r²SCAN+SOC run on CdHgS2 [Pna21], -1.5% biaxial strain in the (001) plane finished: hole effective mass (harmonic mean over directions) = 0.358 m₀
BEEF-vdW run on LiNbPt2 [P4/mmm] finished: density of states within about 0.2 eV of the Fermi energy = 0.642 states/eV per atom
r2SCAN run on trigonal ordered Hf0.5Zr0.5Cr2 [P-3m1] finished: density ρ = 8.926 g/cc, average nearest-neighbor distance = 2.617 Å, unit-cell edge length a = 5.044 Å, lattice parameter c = 8.066 Å, average of the 6 shortest interatomic distances from the Cr site = 2.508 Å
r²SCAN+rVV10 run on trigonal Hf2NbSe3Te3 [P3m1], under biaxial strain of +2% in the (0001) plane finished: unit-cell edge length a = 3.831 Å, lattice parameter c = 19.43 Å, density ρ = 7.191 g/cc, average nearest-neighbor distance = 2.753 Å, shortest Se–X distance (X in the first shell) = 2.652 Å, maximum first-shell bond length around selenium = 2.685 Å
PET-OMAD-S (machine-learned potential) run on In2GaAlAs4 [P3m1] finished: ΔE_f = -0.25 eV per atom
PBEsol run on orthorhombic MoNbTa4 [Amm2] finished: V/N = 17.2 Å³ per atom
PBEsol run on monoclinic Ga2O7Si2 [C2/m] finished: m_e* = 0.37 m₀
rMS-RPBEl run on orthorhombic Ca2Co2Cu [Immm] finished: magnetic moment per atom = 0.40 μB/atom
r2SCAN run on trigonal Hg3S4Te2Zn3 [P3m1] finished: V/N = 25.5 Å³ per atom
HSEsol run on tetragonal Al2BaO6Zr [P4/mmm] finished: theoretical minimum direct energy gap = 3.526 eV
PBEsol run on Bi2O2Se [I4/mmm], +1.5% uniaxial strain along [100] (remark: doubtful: the gap is so narrow that the bands may be inverted) finished: m_e* = 0.16 m₀; vs observed: unstrained Bi2O2Se (body-centred tetragonal, I4/mmm): electron mass = 0.14 m_e (single crystal, in the basal plane, 10 K, ARPES)
rSCAN run on orthorhombic NTiZr2 [Immm] (remark: doubtful: it includes the strain energy of another functional's geometry) finished: ΔE_f = -1.07 eV per atom
MS1 run on tetragonal ordered NaZnSb0.5As0.5 [P-4m2] finished: ΔE_f = -0.21 eV per atom
PBEsol run on SiO2 [P6322], -0.8% uniaxial strain along [11-20] finished: threshold energy for strong absorption (10 per micrometer) = 7.714 eV, reflectivity R(λ = 589 nm) = 4.047 %, n at 589 nm = 1.504, 589 nm extinction coefficient = 0.000, n at 193 nm = 1.677, 193 nm extinction coefficient = 0.003; vs observed: unstrained SiO2 (phase not stated): refractive index = 1.55 (mean index)
evGW0@PBEsol run on orthorhombic ordered Ge0.5Sn0.25Si0.25O2 [Pmmm], +1% [001] uniaxial strain finished: theoretical minimum direct energy gap = 4.004 eV
GLLB-SC run on triclinic C10H4N2S2 [P-1], 4 GPa finished: hole effective mass (harmonic mean over directions) = 1.270 m₀